We ran WC on hexagonal ZrWCrC (P-6m2) and found that its theoretical band-gap energy is 0.0 eV.

When tetragonal RuNi3Al4 (P4/mmm) is calculated with r2SCAN, the theoretical band-gap energy is 0.0 eV.

When In3GaN4 (R-3m) (at 7.5 GPa) is calculated with HSE06, the theoretical band-gap energy is 1.8 eV.

We ran r2SCAN on triclinic Li2C2N2SeS (P1) (P1 site ordering, fraction of unlike pairs = 67%) (remark: doubtful: the cell isn't fully relaxed) and found that its theoretical band-gap energy is 4.6 eV.

We ran HSE06 on X2-Y2SiO5 (C2/c) ((001) biaxial strain, ε = +1%) and found that its theoretical band-gap energy is 6.4 eV. In the lab, unstrained Y2SiO5 (C2/c) shows an optical gap of 6.69 eV (8 K).

We ran PBEsol on tetragonal NbV3 (P4/nmm) (constrained to the HfV3 lattice) and found that its theoretical band-gap energy is 0.0 eV.

We ran HSE06 on rhombohedral Sc3InAlN5 (R3m) and found that its theoretical band-gap energy is 2.0 eV.

We ran AM05 on orthorhombic HfSnO4 (Pmn2_1) and found that its theoretical band-gap energy is 2.4 eV.

When MnRu2Sb (Fm-3m) is calculated with PBEsol, the theoretical band-gap energy is 0.0 eV.

We ran N12-SX on monoclinic AsNS2F6 (C2/m) (under 4 GPa) and found that its theoretical band-gap energy is 3.2 eV.

When monoclinic Ga4TaNb3O16 (C2) (uniaxial strain ε = -1.2% along [001]) is calculated with HSE06, the theoretical band-gap energy is 4.9 eV.

When trigonal NaInSnF6 (P312) is calculated with HSE06, the theoretical band-gap energy is 3.8 eV.

When hexagonal CaPdP (P6_3/mmc) ((10-10) biaxial strain, ε = -1%) is calculated with SCAN, the theoretical band-gap energy is 0.0 eV.

We ran r2SCAN on Sc3HfCo4 (Pmmm) (spins ferromagnetic) and found that its theoretical band-gap energy is 0.0 eV.

We ran v2-sregTM on tetragonal Ti8Ge (I4/mmm) (uniaxial strain ε = +2% along [110]) and found that its theoretical band-gap energy is 0.0 eV.

We ran PBEsol on monoclinic HfTi4N (C2/c) (+3.6% (010) biaxial strain, out-of-plane dimension fixed) and found that its theoretical band-gap energy is 0.0 eV.

When hexagonal La2O3 (P-3m1) (+2% uniaxial strain along [11-20], other dimensions held) is calculated with PBE0@PBE, the theoretical band-gap energy is 6.4 eV. In the lab, unstrained La2O3 (P-3m1) shows a band gap of 5.4 eV (single crystal, optical absorption edge).

When K2ZrTaN6 (P4/mmm) (P4/mmm order with 67% unlike pairs) is calculated with r2SCAN, the theoretical band-gap energy is 0.0 eV.

When monoclinic Pb3S2Br2 (C2/m) is calculated with DD-PBE0, the theoretical band-gap energy is 1.9 eV.

We ran TM on orthorhombic PbZn3Se3Te (Pmm2) and found that its theoretical band-gap energy is 1.1 eV.

We ran HLE17 on rhombohedral In3GaTe2Se2 (R3m) ((0001) biaxial strain, ε = -2.4%) and found that its theoretical band-gap energy is 0.5 eV.

We ran HSE06 on TiGe (Cmmm) (on the lattice of TiSi) and found that its theoretical band-gap energy is 0.0 eV.

When tetragonal La2Pd3CuGa4 (P-4m2) is calculated with PBEsol, the theoretical band-gap energy is 0.0 eV.

We ran HSE12s on CdSn4Se5 (I4/mmm) (remark: doubtful) and found that its theoretical band-gap energy is 0.3 eV.